Simulation summary

* HfGeSi4N8 (space group Pm), neutral germanium-on-silicon antisite (Ge_Si) (site 2 of 4), 42-atom supercell: GGA-PBEsol mean outward shift of the defect site's first shell of neighbours 0.086 Å, largest shift of a host atom 0.114 Å
* berndtite (tin disulfide) (space group P-3m1): PBE+D3(BJ) hole mass (harmonic mean over directions) 0.675 m_e
* TiCrSb2 (space group P-3m1): PET-OMat-S (machine-learned potential) formation energy -0.16 eV/atom
* Si2CGe(1 1 0) surface (space group I-42d), 5.3-Å-thick slab: HSE03 theoretical band gap 0.00 eV
* WNb, (100)-oriented film, ca. 10 Å thick, outermost niobium exchanged for tantalum: DFT-LDA density of states within about 0.2 eV of the Fermi level 1.199 states/eV per atom
* AgAl (space group P-6m2), (11-20) surface, 8.8 Å film: WC (remark: doubtful: it includes the strain energy of another functional's geometry) surface energy 1.18 J/m2
* Li2AuGe (space group F-43m): PBE+D3(BJ) (remark: doubtful: the k-mesh, or the interpolation on it, may be too coarse) density of states within about 0.4 eV of the Fermi level 0.239 states/eV per atom
* bismuth oxybromide (BiOBr) (space group Pnma): r²SCAN lattice constant a 7.400 Å, lattice constant b 3.913 Å, lattice constant c 9.299 Å, density 7.521 g/cm³, mean distance to the nearest neighbour 2.459 Å, mean distance from Br to its 3 nearest neighbours 3.150 Å; vs observed: BiOBr (tetragonal, P4/nmm): density = 8.08 g/cm³ (298 K)
* ordered Cd0.5Zn0.5Se(11-20) surface (space group R3m), 10.3-Å-thick slab: r²SCAN ionization energy 5.94 eV
* Cs2NiO2 (space group I4/mmm): GGA-PBEsol largest spin moment on one atom 1.181 μB
* potassium chloride (KCl), (1 1 0) slab, 13.3-Å-thick slab: WC (remark: doubtful: it includes the strain energy of another functional's geometry) surface energy 0.26 J/m2; vs observed: KCl (Fm-3m): surface energy = 0.11 J/m² (298 K)
* Ta2PbSiGe4 (space group P-42m): r²SCAN volume 25.9 Å³/atom
* ScBiSSeTe, neutral tellurium-on-sulfur antisite (Te_S) (next to 2 Bi and 4 Sc) in a sheet, 20-atom supercell: DFT-LDA (remark: doubtful) ionization energy 5.73 eV
* GeSiN2O(0 1 0) surface (space group Cc), 5.7-Å-thick slab: GGA-PBE electron affinity 4.38 eV
* InGa4P5 (space group I-4): HSE06+D3(BJ) theoretical band gap 2.35 eV
* Mo3TlSe3 (space group P6_3/m): GGA-PBEsol theoretical band gap 0.00 eV; vs observed: band gap = 0 eV (a metal, no gap)
* WVS4 (space group Pmmn): rev-vdW-DF2 density of states within about 0.4 eV of the Fermi level 0.455 states/eV per atom
* Y4C4I3Br, 2D sheet: revPBE (remark: doubtful: it includes the strain energy of another functional's geometry) energy of mixing from YCBr and YCI as such sheets 0.809 meV/atom
* L10 CoNi (space group P4/mmm), iron-for-nickel substitution (Fe_Ni), dopant: Fe, 25%: DFT-LDA density of states within about 0.4 eV of the Fermi level 1.099 states/eV per atom, spin polarisation near the Fermi level -54.73 %, net spin moment of the cell 10.85 μB, largest spin moment on one atom 2.421 μB
* full-Heusler TiRu2Al, silicon-for-aluminum substitution (Si_Al), sublattice concentration 1/8: r²SCAN (remark: doubtful) density of states within about 0.4 eV of the Fermi level 0.652 states/eV per atom
* Cu5Zn2(11-20) surface (space group R-3m), 5.3-Å-thick slab: r²SCAN work function 4.33 eV
* MnCrAl2O4Cl4 (space group Fmm2): rVV10 highest zone-centre vibration of the computed cell 694.9 cm⁻¹, largest spin moment on one atom 3.235 μB
* KInS2 (space group R-3m): r²SCAN lattice constant a 3.901 Å, lattice constant c 21.86 Å; vs observed: a = 3.875, c = 21.794 Å (α-NaFeO2 type, 298 K)
* B2 cobalt aluminide(1 1 0) surface (space group Pm-3m), 6.0-Å-thick slab: GGA-PBEsol work function 4.91 eV